Calculated properties

Compound & Symmetry & Case & lab value & Theory & Remark & Calculated E$_{g}$ [eV] \\
\hline
As$_{4}$P$_{3}$I$_{3}$ & - & sheet, +2% in-plane biaxial strain & - & PBE & - & 0.35 \\
CuAuRe2O8 & I-4 & - & - & PBEsol & - & 0.66 \\
orthorhombic Mo$_{2}$GeSi$_{3}$ & Amm2 & +0.8% uniaxial strain parallel to [100] & - & r2SCAN & - & 0.00 \\
GeSb$_{2}$Se$_{4}$ & - & sheet & - & revPBE & doubtful: the gap is so narrow that the bands may be crossed or inverted & 0.05 \\
TiMoSeTe$_{3}$ & - & sheet, at the lattice parameters of WMoSeTe$_{3}$ & - & LDA & - & 0.00 \\
zinc-blende GaAs & - & (001) in-plane biaxial strain of -1.5% & unstrained GaAs (zincblende, F-43m): band gap 1.43 eV & HSE06@PBE & - & 1.33 \\
CuF$_{2}$ & - & sheet, +1.2% in-plane biaxial strain & - & PBE & - & 0.71 \\
rhombohedral BaTiO3 & R3m & +1.6% uniaxial strain along [0001] & unstrained BaTiO3 (perovskite): band gap 3.4 eV (thermal gap (electron-hole ionisation enthalpy), extrapolated to 0 K) & GW (G₀W₀@LDA) & - & 4.15 \\
tetragonal PbTi$_{2}$SnO$_{6}$ & P4/mmm & external pressure of 6 GPa & - & HSE06 & - & 2.22 \\
hexagonal diamond Si & - & - & band gap 1.2 eV (4-layer polytype, optical transmission) & HSE06@PBE & - & 0.97 \\
monoclinic PbGe$_{3}$Se$_{4}$ & Cm & +2% (010) biaxial strain, out-of-plane dimension fixed & - & HSE06 & - & 0.52 \\
cubic SnC$_{7}$ & P-43m & at the lattice parameters of GeC$_{7}$ & - & GW (G₀W₀@PBEsol) & - & 2.22 \\
antifluorite K$_{2}$ReBr$_{6}$ & - & (001) in-plane biaxial strain of +2.4% & - & HSE06@PBE & not the ground state & 2.44 \\
inverse perovskite LiBaF$_{3}$ & - & - & band gap 9.8 eV & GW (G₀W₀@PBE) & - & 9.84 \\
orthorhombic HfV$_{3}$Si$_{4}$ & Pmm2 & - & - & WC & - & 0.00 \\
YScInN3 & P3m1 & +2.4% shear strain between [11-20] and [0001] & - & HSEsol & - & 2.16 \\
erniggliite (Tl$_{2}$As$_{2}$SnS$_{6}$) & - & +1.5% uniaxial strain parallel to [0001] & unstrained Tl2As2SnS6 (P-3): band gap 1.68 eV (powder, diffuse reflectance) & HSE06@PBE & - & 1.71 \\
beta-Si3N4 & P63/m & at 3 GPa & Si3N4 (amorphous) at ambient pressure: band gap 5.0 eV (approximate value) & r2SCAN0 & - & 6.97 \\
monoclinic Zn$_{2}$SbAsO$_{7}$ & C2/m & - & - & HSE06 & - & 3.10 \\
cubic KTaO$_{3}$ & - & (001) in-plane biaxial strain of -0.8% & unstrained KTaO3 (perovskite, Pm-3m): band gap 3.6 eV & revPBE & - & 2.27 \\
monoclinic BaHgOSe & Pm & - & - & r2SCAN & doubtful: the gap is so narrow that the bands may be crossed or inverted & 0.11 \\
WP2 & C2/m & +0.8% uniaxial strain along [010] & unstrained WP2 (Cmc21): band gap 0 eV (a metal, no gap) & PBEsol & - & 0.00 \\
monoclinic In$_{4}$AlGa$_{3}$N$_{7}$P & Pm & +4.5% (001) biaxial strain, out-of-plane dimension fixed & - & LDA & - & 0.00 \\
monoclinic Al$_{2}$PAs & Pm & - & - & PBE0 & - & 2.64 \\